First-principles data

Compound, Symmetry, System, Theory, Remark, Result, measured
hafnium silicide Hf5Si4, P41212, -, r²SCAN, -, average volume per atom 17.7 Å3/atom, -
cadmium nickel oxide CdNi4O8, R-3m, (01-12)-oriented surface, r²SCAN, -, surface energy σ 0.94 J m-2, -
intermetallic Ru3Rh4, I4/mmm, -, r²SCAN, -, D_calc 12.44 g/cc; energy above the convex hull of competing phases 29 meV atom⁻¹; cohesive energy (E_coh) 5.79 eV/atom; total density of states (TDOS) at EF 1.10 per eV per atom, -
copper mercury zinc oxide CuHg8Zn7O16, P-1, -, r2SCANh, the magnetic order is undecided, largest atomic magnetic moment 0.73 Bohr magnetons; saturation magnetic polarisation Js 0.03 T; energy gain of the FM state over the most stable alternative spin configuration 0.0 meV per magnetic atom, -
B1 quicklime, -, Mg interstitial (Mg_i), "r2SCAN, against HSE06's band edges", -, "ionization energy of the deepest defect level, measured from the nearer band edge 0.20 eV", -
uranium cobalt germanide U2CoGe2, C2/m, (20-1)-oriented surface, r²SCAN, -, vacuum work function 3.09 eV, -
NaSr7Mg16O24, Cm, -, PBE0, the magnetic order is undecided, largest atomic magnetic moment 0.71 Bohr magnetons; saturation magnetic polarisation Js 0.02 T, -
cadmium indium selenide Cd3In2Se6, R3, "neutral Se-site vacancy (VSe), Se-rich conditions", r2SCAN+rVV10, -, E_form 1.69 eV, -
copper vanadium selenide, P-43m, -, DD-r2SCANH with spin-orbit coupling, -, calculated bandgap energy 1.77 eV, -
O5Pb3Si, P21, -, HSE, -, average volume per atom 17.0 Å3/atom, -
Bi3O3S, R-3, neutral O-site vacancy (VO), r²SCAN, -, vacancy-induced change in total magnetic moment 0.00 Bohr magnetons, -
intermetallic Ta2ZnGa5, P-4m2, -, r²SCAN, +0.42 eV on another face, hydrogen adsorption energy minus nitrogen adsorption energy with the r2SCAN meta-GGA functional 1.14 eV, -
AsTeY, Pnma, (101)-oriented surface, r2SCAN+rVV10, -, semilocal EA 3.87 eV; ionization potential (semilocal DFT) 4.23 eV, -
intermetallic MnPt6Zn5, Cmmm, -, r²SCAN, -, largest atomic magnetic moment 4.05 Bohr magnetons; saturation magnetic polarisation Js 0.00 T; spin polarization ratio at the Fermi energy (absolute value) 0.00 %; energy gain of the FM state over the most stable alternative spin configuration -10 meV per magnetic atom, -
YZrRu2, P4/mmm, (110) surface, r2SCAN+rVV10, -, vacuum work function 3.89 eV, -
intermetallic CrGa2, I4/mmm, -, r²SCAN, -, average volume per atom 15.7 Å3/atom, -
beta-Y2Si2O7, C2/m, (110) surface, r²SCAN, -, ionization potential (IP) 6.52 eV, -
NiAs-type titanium monoselenide, -, -, r²SCAN, -, magnetization M 0.00 Bohr magnetons per atom, -
AsB32N31, Imm2, -, HSE06+D3, -, average volume per atom 9.1 Å3/atom, -
fluoranil, P21/c, Cr substitutional on C (CrC), "the study of a defect (r2SCAN+rVV10, against HSE06's band edges)", -, "energy of formation of the defect with the Fermi energy at the gap centre, in the growth limit that favours it 4.74 eV", -
magnesium orthotitanate, P4122, -, HSE, without LO-TO splitting, ω_max(Γ) 743 cm⁻¹, "Mg2TiO4 (alloy, Fd-3m): highest zone-centre phonon = 728 cm⁻¹ (Raman spectroscopy)"
lanthanum copper aluminum oxide La15Cu16AlO48, R3, -, r2SCAN+U, -, E_f -2.22 eV/atom, -
Y2AgSe, Cmcm, -, r2SCAN+rVV10, -, D_calc 6.25 g/cc; energy above the convex hull of competing phases -6 meV atom⁻¹; cohesive energy (E_coh) 4.83 eV/atom; total density of states (TDOS) at EF 0.50 per eV per atom, -
zirconium tantalum selenide ZrTa2Se6, C2/m, -, r2SCAN+D4, -, average volume per atom 23.5 Å3/atom, -